Calculated properties

* ScRhZn3Cd (R3m): mBEEF mean electron effective mass 0.97 electron masses
* YMg₂SbO₆ (R3): r2SCAN meta-GGA mean electron effective mass 0.45 electron masses
* B₂PSb (P4̄m2), +3.38% shear, axes [110] and [001]: HSE06 hybrid DFT calculated band gap 1.06 eV
* Pd₂AgSb (Fm3̄m): GAM bulk modulus 101 GPa
* MgCdZn₂S₄ (I4̄2m), -1.5% [110] uniaxial strain: r2SCAN meta-GGA (remark: without LO-TO splitting) highest zone-center phonon frequency 376 cm⁻¹
* Ti₄NbCo₅ (P4/mmm), at a pressure of 4.5 GPa: GGA-PBEsol volume 12.6 Å³ per atom
* InSi (Cmcm): GGA-PBEsol volume 21.5 Å³ per atom
* InAl₂NAs₂ (Immm): PET-OMAD-S (machine-learned potential) volume 15.8 Å³ per atom
* V₈NiPd₃ (C2/m): r2SCAN meta-GGA formation energy -0.15 eV per atom
* tetragonal LaVO₄: r2SCAN meta-GGA highest zone-centre vibration of the computed cell 890.5 cm⁻¹
* Cd3ZnTe4 (Cm): DFT-LDA formation energy -0.22 eV per atom
* MgCdZn₄Se₂Te₄ (C222), +1.2% shear, axes [100] and [010]: r2SCAN meta-GGA energy relative to the unstrained cell 0.332 meV/atom, shear stress 0.313 GPa
* SiGe (P6₃mc): MACE-MPA-0 (machine-learned potential) (remark: without LO-TO splitting) highest zone-center phonon frequency 317 cm⁻¹ [measured: Si0.5Ge0.5 (diamond-type random alloy, Fd-3m): highest zone-centre phonon 490 cm⁻¹ (film, 300 K, Raman scattering)]
* HfCo₂B₂ (I4/mmm): HSE06 hybrid DFT lowest optical phonon at the zone centre (negative if imaginary) 176.5 cm⁻¹
* NaBC (P6₃/mmc), +1.5% equibiaxial strain in (0001): r2SCAN meta-GGA lattice constant a 2.849 Å, lattice constant c 8.306 Å, density 2.606 g/cm³, mean distance to the nearest neighbour 1.980 Å, shortest distance from C to its first shell of neighbours 1.645 Å, longest distance from C to its first shell of neighbours 1.645 Å
* Sr₇CaAs₄ (C2/m): SCAN+rVV10 formation energy -1.03 eV per atom
* Cs₂NaLiS₂ (P4̄m2): GGA-PBEsol bulk modulus 24 GPa
* RbNa₂P (R3̄m), lattice fixed to that of RbNa₂As: HSE06 hybrid DFT mean distance to the nearest neighbour 3.086 Å, mean distance from the P site to its 6 nearest neighbours 2.964 Å
* Sc₆SbAs₃Se₂ (C2): r2SCAN meta-GGA density of states within about 0.4 eV of the Fermi level 0.359 states/eV per atom
* Ni₃Sn (I4/mmm): r2SCAN+rVV10 resistivity times mean free path, ρλ (in the basal plane) 12.78 10⁻¹⁶ Ω m², resistivity times mean free path, ρλ (along c) 6.029 10⁻¹⁶ Ω m², energy relative to the Pm-3m structure 22.61 meV/atom
* NaCaAs (F-43m): evGW0@r2SCAN calculated band gap 2.77 eV
* Ta₂ZnAl (Amm2): HSE06 hybrid DFT calculated band gap 0.00 eV
* Pd₁₀ZnIn (C2/m): MACE-MPA-0 (machine-learned potential) formation energy -0.26 eV per atom
* Al₃GaN₄ (P6₃mc): DD-RSH-CAM calculated band gap 5.77 eV [measured: Al0.75Ga0.25N (alloy, wurtzite, P63mc): band gap 5.25 eV (film, 300 K, deep-UV photoluminescence)]